Calculated properties

crystal & space group & case & experiment & method & result \\
\hline
niobium phosphide & P-6m2 & (10-10)-plane biaxial strain: -2.25% & - & SCAN & D(E) averaged from about 0.2 eV below to about 0.2 eV above EF 0.272 states/eV per atom; average vF 3.510 10⁵ m/s; E_strained − E_unstrained 19.18 meV per atom; mean in-plane stress σ∥ (positive = tensile) -8.475 GPa \\
alpha-GeTe & R3m & +0.75% biaxial strain in the (0001) plane & unstrained GeTe (Fm-3m): volume 26.81 Å³/atom (diffraction) & revPBE & cell volume per atom 29.8 Å^3/atom \\